Formula	Space group	Case	measured	Method	Volume [Å³/atom]
Gd₆Ni₁₂Ga₄H (gadolinium nickel gallium hydride)	Im3̄m	-	-	DFT-r2SCAN	15.1
chalcopyrite BeSiAs2	I-42d	-	-	r²SCAN+rVV10	18.8
Ti₄O (titanium oxide)	Pmmm	-	-	DFT-r2SCAN	14.1
Ca₂₃MgSn₄O₃₂ (calcium magnesium tin oxide)	Cmmm	-	-	r²SCANh	14.2
cubic Co₃O₄	-	-	volume 9.43 Å³/atom (301 K, diffraction)	r²SCAN+rVV10	9.2
CaLaGa3OS6	Cmm2	-	-	DFT-r2SCAN	21.9
KMnPO4·H2O	Pmn21	-	-	r²SCAN+U	11.5
Ir32N	P-43m	no spin	-	DFT-r2SCAN	14.1
La23HfAl72	P-6m2	-	-	DFT-r2SCAN	22.1
CaPtAl	Pnma	-	volume 19.82 Å³/atom (293 K, diffraction)	DFT-r2SCAN	19.9
SiSe	Cmc21	-	-	DFT-r2SCAN	25.6
Y₃S₂ (yttrium sulfide)	R3̄m	-	-	DFT-r2SCAN	24.1
Ag₂ZnGeSe₂S₂	C2	-	-	r²SCAN+rVV10	22.6
CaZn₂Si₂ (calcium zinc silicide)	C2/m	-	-	r²SCAN+rVV10	17.7
Zr₃Co₈Cu intermetallic	R3m	-	-	DFT-r2SCAN	13.4
Zn16Si8O31Se	P1	-	-	r²SCANh	11.5
TlV₃O₈ (thallium vanadium oxide)	P2₁/m	-	volume 13.55 Å³/atom (diffraction)	DFT-HSE06	14.6
BiScO₄ (bismuth scandium oxide)	P4̄2₁m	-	-	DFT-r2SCAN	12.9
Ba₈As₅Cl	I4̄	-	-	r²SCAN+rVV10	34.7
Tl₂CrO₄ (thallium chromium oxide)	Pnma	-	volume 17.91 Å³/atom (diffraction)	r²SCAN+rVV10	17.2
CaPbO₃ (calcium lead oxide)	P1̄	-	-	DFT-r2SCAN	13.9
Fe₂Co₃Si (iron cobalt silicide)	Cmmm	-	-	DFT-r2SCAN	11.2
PbZrO₃ (lead zirconium oxide)	Imm2	spin-restricted	PbZrO3 (Pbam): volume 14.25 Å³/atom (300 K, diffraction)	DFT-HSE06	14.6
theta-Ni₂Si	P6₃/mmc	-	volume 10.22 Å³/atom (diffraction)	DFT-r2SCAN	10.7